Simulation summary

Calculations on 1:2 ordered perovskite barium magnesium niobium oxide with r2SCAN0 yield a formation energy from the elements of -3.25 eV atom⁻¹. With revPBE+D3, we obtain for tetragonal palladium monoselenide (PdSe) [P4_2/mbc, no. 135] a formation energy from the elements of -0.27 eV atom⁻¹. Calculations on orthorhombic CsErZnTe3 [Cmcm, no. 63] with PBE+D3 yield a formation energy from the elements of -1.07 eV atom⁻¹. Calculations on B2 ScRu with r2SCAN+D4 yield a formation energy from the elements of -0.57 eV atom⁻¹. When it is measured, the formation enthalpy is -89 kJ/mol (powder, direct synthesis calorimetry). With B3LYP, we obtain for rhombohedral potassium iodate [R3m, no. 160] a formation energy from the elements of -0.87 eV atom⁻¹. Experimentally, KIO3 (P1) has a formation enthalpy of -508 kJ/mol (298 K). Calculations on D023 HfAl3 [I4/mmm] with vdW-DF-cx yield a formation energy from the elements of -0.41 eV atom⁻¹. Experiment gives HfAl3 (I4/mmm) a formation enthalpy of -148 kJ/mol (powder, 300 K, high-temperature direct drop calorimetry). Calculations on tetragonal sodium tetrahydridoborate [P4_2/nmc, no. 137] with PBE+D3 yield a formation energy from the elements of -0.36 eV atom⁻¹. In experiments on NaBH4 (Fm-3m), the formation enthalpy is -188.6 kJ/mol (298 K). Calculations on orthorhombic RbPSe6 [Pca2_1, no. 29] with r²SCAN yield a formation energy from the elements of -0.42 eV atom⁻¹. With revTPSS, we obtain for C15 ZrZn2 a formation energy from the elements of -0.34 eV atom⁻¹. When ZrZn2 (Fd-3m) is measured, the formation enthalpy is -148 kJ/mol (298 K). Calculations on orthorhombic BaLa2In2Se7 [Pbam, no. 55] with LDA yield a formation energy from the elements of -1.47 eV atom⁻¹. Calculations on B3 beryllium telluride with GGA-PBE yield a formation energy from the elements of -0.36 eV atom⁻¹. With BLYP, we obtain for cubic Laves phase YRh2 a formation energy from the elements of -0.81 eV atom⁻¹. In experiments on it, the formation enthalpy is -196 kJ/mol (by direct-synthesis calorimetry).